First-principles data

1. ZnIn2Se4 (I-4): DFT-HSE06 atomic volume 27.8 Å³ per atom [measured: volume 26.60 Å³/atom (diffraction)]
2. Sc₃Zr₂Ru₂Al₃ (#139): DFT-r2SCAN atomic volume 18.4 Å³ per atom
3. CsK2Bi (Fm-3m): HSEsol atomic volume 40.8 Å³ per atom
4. gamma-MnS (#186): r²SCAN+rVV10 atomic volume 21.1 Å³ per atom [measured: MnS (F-43m): volume 21.95 Å³/atom (diffraction)]
5. Rh₂TiSi (#62): DFT-PBE atomic volume 14.5 Å³ per atom
6. Na₂NiVF₇ (#74): DFT-r2SCAN atomic volume 12.5 Å³ per atom
7. Ca₂EuO₃ (#164): DFT-r2SCAN atomic volume 14.6 Å³ per atom
8. RbFeZnP₂ (#66): DFT-r2SCAN atomic volume 21.8 Å³ per atom
9. SrN₂ (#139): r²SCAN+rVV10 atomic volume 15.2 Å³ per atom
10. CsCrI3 (C2/c): DFT-r2SCAN atomic volume 41.1 Å³ per atom
11. EuHg (#221): DFT-r2SCAN atomic volume 28.7 Å³ per atom [measured: volume 29.21 Å³/atom (diffraction)]
12. RbGaS₃ (#14): r²SCAN+rVV10 atomic volume 26.9 Å³ per atom
13. BaB₃C₃ (#223): DFT-PBE atomic volume 8.9 Å³ per atom
14. HfTa₂B₇ (#2): DFT-r2SCAN atomic volume 9.6 Å³ per atom
15. Y2Co12Ni5 (C2/m): DFT-r2SCAN atomic volume 12.5 Å³ per atom
16. RbSrCaCl₅ (#14): r²SCAN+rVV10 atomic volume 26.5 Å³ per atom